NaLa2TaS6 (sodium lanthanum tantalum sulfide) [No. 14] by r2SCAN+D3(BJ)-ATM → harmonic mean of the directional hole effective masses 0.617 mₑ
SrPbV2O8 (strontium lead vanadium oxide) [No. 147] by PBEsol → formation energy per atom -2.19 eV atom⁻¹
B5Al3P5As3 [P3m1] by PET-OMAD-S (machine-learned potential) (remark: without LO-TO splitting) → highest phonon wavenumber at q = 0 (without LO–TO splitting) 720 cm-1
rock-salt gallium(II) telluride [No. 225], (001) in-plane biaxial strain of +0.75% by optB88-vdW → lowest optical phonon frequency at Γ (imaginary shown as negative) 59.21 cm-1
HfPtCuIn [F-43m] by HSE06 (remark: doubtful: it includes the strain energy of another functional's geometry) → formation energy per atom -0.71 eV atom⁻¹
LaOs2Si2 [I4/mmm] by r2SCAN → DOS within ~0.2 eV of E_F 0.440 states/eV per atom, unscreened plasma energy averaged over polarisation directions 4.197 eV, intraband plasma frequency ω_p (E ∥ ab) 3.398 eV, Drude plasma energy ħω_p along the c axis 5.454 eV, directionally averaged resistivity–mean free path product 16.58 10⁻¹⁶ Ω m², (ρλ)_ab 24.34 10⁻¹⁶ Ω m²
delafossite CuGaO2 [R-3m], -0.8% uniaxial strain along [0001] by LDA (remark: without LO-TO splitting) → highest phonon wavenumber at q = 0 (without LO–TO splitting) 745 cm-1 [experiment: unstrained CuGaO2 (rhombohedral delafossite, R-3m): highest zone-centre phonon = 729 cm⁻¹ (Raman spectroscopy)]
PbGe4SeTe4 [No. 139] by HSE06 → electron band mass 0.08 mₑ
half-Heusler MgPtSb [No. 216] by PBEsol → compression modulus 103 GPa
Sc-Zr compound ScZr3 [No. 25], in the YZr3 lattice by r2SCAN (remark: doubtful: the average over energy may be far from the value at the Fermi level itself, and can even change the other way) → DOS within ~0.2 eV of E_F 0.903 states/eV per atom, average v_F 2.603 10⁵ m/s
Bi2Si2O7 [No. 12] by r2SCAN → average volume per atom 13.9 A^3/atom
Sb2As2TeSe5 [No. 8] by r2SCAN+D3(BJ) → formation energy per atom -0.14 eV atom⁻¹
ilmenite-type magnesium metasilicate, +6.75% shear, axes [11-20] and [0001] by HSE06 → calculated energy gap 8.07 eV [experiment: unstrained MgSiO3 (enstatite, Pbca): band gap = 8.8 eV (300 K, normal-incidence specular reflectance)]
SrHfV2O8 [C2/m] by vdW-DF2 → lowest optical phonon frequency at Γ (imaginary shown as negative) 46.43 cm-1
SnBr2I2 [No. 15], at a pressure of 3 GPa by LDA → lowest optical phonon frequency at Γ (imaginary shown as negative) 30.18 cm-1
SiGeO4 [No. 9] by PBEsol → ε(0) 4.6
Na2MgZrSe4 (sodium magnesium zirconium selenide) [No. 10] by PBEsol (remark: doubtful) → relative permittivity ε_r (electronic contribution, averaged over directions) 8.129, long-wavelength index of refraction (isotropic average) 2.851
full-Heusler TaFe2Al [No. 225] by r2SCAN (remark: without LO-TO splitting) → highest phonon wavenumber at q = 0 (without LO–TO splitting) 348 cm-1
delafossite AgAlO2 [R-3m], at 3 GPa by PET-OMat-S (machine-learned potential) → Tr(κ_L)/3 at 300 K 40.72 W/m-K, lattice thermal conductivity perpendicular to the c axis at 300 K 43.42 W/m-K, lattice contribution to the c-axis thermal conductivity at 300 K 35.31 W/m-K, average κ_L at 300 K (isotopically pure) 41.28 W/m-K
Zn2As3Br [No. 15] by r2SCAN → ρ 5.319 g/cm^3, mean nearest-neighbour distance 2.459 angstrom, unit cell dimension a 7.821 angstrom, b lattice parameter 9.150 angstrom, c-axis lattice parameter 7.717 angstrom, lattice angle β of the conventional cell 100.1 degrees
wurtzite beryllia [No. 186] by HSE06 → calculated energy gap 9.52 eV [experiment: band gap = 10.4 eV]
Ni8LiCu3 [P-3m1] by PBEsol → formation energy per atom 0.01 eV atom⁻¹
Zn5S2SeTe2 [No. 8], (001) in-plane biaxial strain of -2% by Stillinger-Weber (force field) → lowest optical phonon frequency at Γ (imaginary shown as negative) 71.73 cm-1
Sr4GeTeI2 [No. 10], under uniaxial strain of -1.5% in the [100] direction by HISS → average volume per atom 38.7 A^3/atom
YRuP (yttrium ruthenium phosphide) [No. 189] by PBEsol → average volume per atom 16.5 A^3/atom
MgCdS2 (magnesium cadmium sulfide) [No. 115], ε_biax = -3.6% in the (001) plane, all other strains zero by PBEsol → elastic strain energy 26.65 meV atom⁻¹, mean in-plane normal stress in the tension-positive convention -5.336 GPa
Ta3HfC4 (tantalum hafnium carbide) [No. 47], in the Ta3TiC4 lattice by r2SCAN+SOC → DOS within ~0.2 eV of E_F 0.292 states/eV per atom
Cd6Se2Te3S [C2] by TASK → DOS within ~0.4 eV of E_F 0.103 states/eV per atom
SrPdH4 (strontium palladium hydride) [No. 71], +3% shear, axes [001] and [100] by r2SCAN → elastic strain energy 0.343 meV atom⁻¹, shear stress τ 0.297 GPa
WSiC2 [No. 31] by r2SCAN → unit cell dimension a 3.094 angstrom, b lattice parameter 6.655 angstrom, c-axis lattice parameter 4.493 angstrom, ρ 8.469 g/cm^3, mean nearest-neighbour distance 1.910 angstrom
MoB [I41/amd], +1.6% biaxial strain in the (100) plane by r2SCAN+rVV10+SOC → average volume per atom 10.5 A^3/atom [experiment: unstrained MoB (I41/amd): volume = 10.23 Å³/atom (diffraction)]
Pt [P63/mmc] by r2SCAN (remark: without LO-TO splitting) → highest phonon wavenumber at q = 0 (without LO–TO splitting) 182 cm-1